Computed values

Bh PtCo in P-6m2, #187, at 2 GPa
functional: vdW-DF-C09
average DOS within approximately ±0.2 eV of the Fermi level: 0.989 states/eV per atom
Fermi-surface average of vF: 3.647 10⁵ m/s
spin polarization near EF: -64.39 %
maximum atom-resolved spin moment: 1.843 μ_B
experimental value: PtCo (P4/mmm) at ambient pressure: ordered moment 1.7 μB (powder, for Co, neutron diffraction)